Cu4Pb2SeSTe4 in Cm / MS2 (remark: doubtful: it includes the strain energy of another functional's geometry) / formation energy -0.08 eV per atom
tetragonal Co3Al2 in P4/mmm, +1.5% biaxial strain parallel to (001), zero out-of-plane strain / rSCAN / magnetization M 0.54 μB per atom
trigonal Sb2AlNAs2 in P-3m1 / WC / V/N 18.8 Å³ per atom
tetragonal IrPtAg3Al5 in P4mm / DFT-LDA (remark: doubtful: it includes the strain energy of another functional's geometry) / formation energy -0.43 eV per atom
tetragonal ordered Mg0.5Zn0.5S in P-4m2 / SevenNet-l3i5 (machine-learned potential) / V/N 21.7 Å³ per atom
orthorhombic La2Rh2PdSn3 in Amm2 / PET-MAD-S 1.6 (machine-learned potential) / formation energy -0.84 eV per atom
Cu2ZnGaTe4 in I-4, -1% uniaxial strain along [100] / DFT (PBEsol) / V/N 26.2 Å³ per atom
HfZrTi6Mn4 in I4/mmm / HSE06 hybrid DFT / V/N 15.4 Å³ per atom
trigonal Sc2MnRu3 in P-3m1 / PET-OMat-S (machine-learned potential) / formation energy -0.30 eV per atom
orthorhombic Na2MnS2 in Ibam / DFT-LDA (remark: not the ground state) / magnetization M 1.00 μB per atom
orthorhombic AgCuS in Cmcm / r2SCAN meta-GGA / unit cell dimension a 3.935 Å / unit-cell edge length b 6.766 Å / length of lattice vector c 8.259 Å / ρ 6.146 g/cm3 / average nearest-neighbor distance ⟨dNN⟩ 2.317 Å / minimum first-shell coordination distance d_min of S 2.256 Å; vs measured: a = 4.06, b = 6.66, c = 7.99 Å (diffraction, on the paper's own axes), density 6.194 g/cm³ (stromeyerite, X-ray density)
tetragonal TiNi2Zn in P4/mmm / rVV10 / density of states within about 0.2 eV of the Fermi energy 0.863 states/eV per atom / ⟨vF⟩ 2.943 10⁵ m/s / isotropic shear modulus μ (Hill approximation) 46.27 GPa / VRH Young's modulus 125.4 GPa / C11 175.2 GPa / C12 141.2 GPa
rhombohedral SrPbF6 in R-3 / DFT (PBEsol) / electron effective mass m* 0.93 m_0
monoclinic CdCuZn2O4 in P2/m, under 4 GPa pressure / DFT (PBEsol) / density of states within about 0.2 eV of the Fermi energy 0.451 states/eV per atom
WAl3 in I4/mmm / HSE06 hybrid DFT / calculated band gap Eg 0.00 eV
hexagonal Ni2PdCuIn2 in P-6m2 / HSE06 hybrid DFT / incompressibility 131 GPa